DFT results

DFT-HSE06 run on CuSeO4(0 0 1) surface (P21/m, monoclinic), top layer O (out of SeO), then Se (out of SeO) and 2 O, from the bulk band edges finished: EA = 6.85 eV
DFT-HSE06 run on antiperovskite Ca3PbO(1 1 0) surface (Pm-3m, cubic), top layer half a layer of Ca, then CaPbO, from the bulk band edges finished: EA = 1.46 eV
DFT-r2SCAN run on melilite-type Sr2ZnGe2OS6(1 1 0) surface, top layer half a layer of Zn, then 2 S, from the bulk band edges finished: EA = 3.35 eV
r2SCAN+U run on NiInGaF6(0001) surface (P312, trigonal), top layer half a layer of In, then 3 F, from the bulk band edges finished: EA = 2.69 eV
r2SCAN+rVV10 run on Cu2InGaTe2Se2(1 1 -1) surface (C2, monoclinic), top layer Cu, then Te, from the bulk band edges finished: EA = 4.47 eV
r2SCAN+U run on Al4V2O9(0001) surface (P-3c1, trigonal), top layer V, then 3 O, from the bulk band edges finished: EA = 2.96 eV
DFT-HSE06 run on CaFe2(P2O7)2(0 1 -1) surface (P-1, triclinic), top layer 2 O, then O, from the bulk band edges finished: EA = 5.34 eV
DFT-HSE06 run on Zn2Si2As3P(1 1 0) surface (C2, monoclinic), top layer half a layer of Zn, then As, from the bulk band edges finished: EA = 3.76 eV
DFT-HSE06 run on tetragonal rutile SnO2(1 1 0) surface, top layer O, then Sn2O2, from the bulk band edges finished: EA = 6.35 eV; vs measured: SnO2 (P42/mnm): electron affinity = 4.8 eV
DFT-HSE06 run on Cd2Zn2TeSe3(1 1 -1) surface (C2, monoclinic), top layer CdSe, then ZnSe, from the bulk band edges finished: EA = 4.23 eV
DFT-r2SCAN run on Ho3GaO6(0 1 0) surface (Cmc21, orthorhombic), top layer 2 O, then O, from the bulk band edges (remark: 4f levels left out) finished: EA = 2.80 eV
DFT-r2SCAN run on Sc2MoO6(1 1 0) surface (P42/mnm, tetragonal), top layer O, then 2 O, from the bulk band edges finished: EA = 5.13 eV
DFT-HSE06 run on MoTe2(0001) surface (P-6m2, hexagonal), top layer Te, then Mo, Te, Te, Mo, Te and Te, from the bulk band edges finished: EA = 3.84 eV; vs measured: MoTe2 (P63/mmc): electron affinity = 4.14 eV (film, 5.6 nm, UPS valence edge combined with the Tauc gap)
DFT-r2SCAN run on α-FeP4(0 0 1) surface, top layer P, then 2 P and P, from the bulk band edges finished: EA = 4.15 eV
DFT-r2SCAN run on CuTi2O5(1 0 0) surface (C2/c, monoclinic), top layer O, then Ti, from the bulk band edges finished: EA = 5.10 eV
r2SCAN+U run on Na3Fe(CO3)(PO4) (P21/m, monoclinic), (1 0 0) facet, top layer O, then O and NaFeO2, from the bulk band edges finished: EA = 1.51 eV